Computed values

Task: estimate the DFT-PBEsol result for tetragonal HfO$_4$V in I4$_1$md.
Answer: volume per atom 11.0 Å^3/atom

Q: What does LAK give for rock salt SSr in Fm-3m?
A: The volume per atom is 28.1 Å^3/atom.
As measured, SSr (Fm-3m) has a volume of 27.26 Å³/atom (diffraction).

Q: What does PET-OMAD-S+D3(BJ) (machine-learned potential) give for Mo4S3Se4Te in Pm (+1% uniaxial strain along [010])?
A: The volume per atom is 18.3 Å^3/atom.

Task: estimate the PET-OMat-S (machine-learned potential) result for gamma-MgH2 in Pbcn.
Answer: volume per atom 10.0 Å^3/atom
When MgH2 (P42/mnm) is measured, the volume is 10.27 Å³/atom (diffraction).

Task: estimate the DFT (LDA) result for Au.
Answer: volume per atom 16.8 Å^3/atom
In experiments on it, the volume is 16.88 Å³/atom (293 K, diffraction).

Task: estimate the PET-MAD-S 1.6+D3(BJ) (machine-learned potential) result for trigonal AlGaInN$_3$ in P3m1 ((0001)-plane biaxial strain: +0.75%).
Answer: volume per atom 12.4 Å^3/atom

Q: What does DFT-PBEsol give for monoclinic Ge$_2$O$_8$SiSn in C2?
A: The volume per atom is 15.3 Å^3/atom.

Task: estimate the SevenNet-0 (machine-learned potential) result for cubic Cr$_4$FeMnS$_8$ in F-43m (remark: not the ground state).
Answer: volume per atom 17.9 Å^3/atom

Task: estimate the PET-OMAD-S (machine-learned potential) result for trigonal CaGaGeH in P3m1 ((0001)-plane biaxial strain: -1%).
Answer: volume per atom 16.7 Å^3/atom
When unstrained CaGaGeH (P3m1) is measured, the volume is 17.90 Å³/atom (diffraction).

Task: estimate the PET-OMAD-S (machine-learned potential) result for rhombohedral BeHg$_3$Mg$_3$S$_7$ in R3m ((0001)-plane biaxial strain: +0.5%).
Answer: volume per atom 22.6 Å^3/atom

Q: What does DFT (r2SCAN) give for rhombohedral Cl$_6$CrK$_3$Na in R-3m?
A: The volume per atom is 28.8 Å^3/atom.

Task: estimate the DFT-PBEsol result for cubic CPa in Fm-3m.
Answer: volume per atom 15.9 Å^3/atom